DFT results

1. cubic ZrOS: DFT-PBE polycrystalline shear modulus in the Voigt-Reuss-Hill approximation 52.40 GPa, aggregate Young's modulus Y (VRH) 138.7 GPa, C11 199.2 GPa, C12 97.12 GPa, C44 53.32 GPa, Poisson's ratio (Hill) 0.324
2. CdZn5S6 in P3m1, trigonal, point defect Ga_{Zn} (site 3 of 5), on 1 of 15 sublattice sites: DFT-PBE (remark: doubtful: the moment doesn't fit the electron count, so bands are partly filled on this k-mesh) total magnetic moment per cell 0.875 μB, highest spin moment of any atom 0.242 μB
3. AgBiCrMoO8 in I-4, tetragonal: MACE-MPA-0 (machine-learned potential) V/N 13.7 A^3/atom
4. TiNiSi2 in Pmm2, orthorhombic, point defect In_{Si} (site 1 of 2), on 1 of 16 sublattice sites: DFT-PBEsol (remark: doubtful: it includes the strain energy of another functional's geometry) ΔE_sub 1.30 eV
5. Sr3CrN3 in P63/m, Cu substituting for Cr, 1 in 4: PET-OMat-S (machine-learned potential) ΔE_sub 2.77 eV
6. SnS2 in Fd-3m, (001) surface, 10.5 Å film: DFT-r2SCAN ionization potential (IP) 6.21 eV [measured: SnS2 (2H polytype, hexagonal layered, P-3m1): ionisation energy = 6.44 eV (single crystal, (001) face, 300 K, XPS valence band and secondary electron cut-off)]
7. TiNiSi4 in R-3m, rhombohedral, (11-20) surface, film thickness 7.3 Å: PET-OMat-S (machine-learned potential) surface energy per unit area 1.40 J/m^2
8. Y4AsPS3 in P-6m2, hexagonal: PET-OMat-S (machine-learned potential) highest zone-center phonon frequency of the computed cell 358.7 cm^-1, mixing energy relative to Y4P2S3 and Y4As2S3 in the P-6m2 structure 8.711 meV per atom
9. TlI in Cmcm, orthorhombic, two-dimensional (2D) nanosheet, 2-layer: r2SCAN+rVV10 cleavage energy E_cl 0.37 J/m^2
10. Rb2CO3 in P63/mcm, hexagonal: MACE-MPA-0 (machine-learned potential) V/N 17.9 A^3/atom [measured: Rb2CO3 (P21/c): volume = 17.97 Å³/atom (diffraction)]
11. KCoMnAs2 in I-4m2, tetragonal: DFT-PBEsol net spin moment 0.29 μ_B/atom
12. HfTiNbVO8 in Pm: DFT-r2SCAN calculated energy gap 0.00 eV
13. ordered HgS0.5Te0.25Se0.25 in P-4m2, tetragonal, neutral point defect Hg_{i}, supercell size: 32 atoms: DFT-PBEsol maximum host-atom displacement 2.158 angstrom
14. ReSTe in F-43m, cubic: DFT-HSE06 calculated E_g^dir 1.149 eV
15. CoNiSi4 in P4/mmm, tetragonal: PET-OMat-S (machine-learned potential) V/N 12.9 A^3/atom
16. Ta2NbAl9 in C2/m, monoclinic: DFT-PBE (remark: doubtful: it includes the strain energy of another functional's geometry) formation enthalpy -0.34 eV/atom
17. GeCSi2O8 in P3: DFT-PBE (remark: doubtful: the cell and its end members may not have kept one structure) mixing energy relative to GeSiO4 and CSiO4 in the P321 structure -64.72 meV per atom
18. Hf2SiGeO8 in P-1: DFT-PBE mass per unit volume 7.511 g/cm³, mean nearest-neighbour distance 1.882 angstrom, a 4.658 angstrom, cell length b 5.457 angstrom, unit-cell edge length c 5.473 angstrom, average bond length from Hf to its 6 closest atoms 2.091 angstrom
19. LaSe, (110)-oriented film, about 8 Å thick, with lead in place of the outermost lanthanum: DFT (LDA) workfunction 3.93 eV
20. Pt2Ge3 in Pnma, orthorhombic, (001) surface, film thickness 9.3 Å: DFT-r2SCAN calculated energy gap 0.00 eV
21. Bi2Te3 in R-3m, rhombohedral, two-dimensional (2D) nanosheet, thickness 1 layer: PBE+D3(BJ) mean nearest-neighbour distance 3.093 angstrom, vertical distance between the top and bottom atoms 7.578 angstrom, a 4.347 angstrom
22. RuCo2NiSi8 in Pmmm, orthorhombic: PET-OMat-S (machine-learned potential) compression modulus 154 GPa
23. CdI2-type SnSe2, two-dimensional (2D) nanosheet, 5-layer: PBE+D3(BJ) calculated energy gap 0.52 eV [measured: bulk SnSe2 (CdI2 type (C6), P-3m1): band gap = 1.0 eV (indirect)]
24. ZrPtS2Se2 in P3m1, trigonal: r2SCAN+rVV10 average DOS within approximately ±0.4 eV of the Fermi level 0.077 states/eV per atom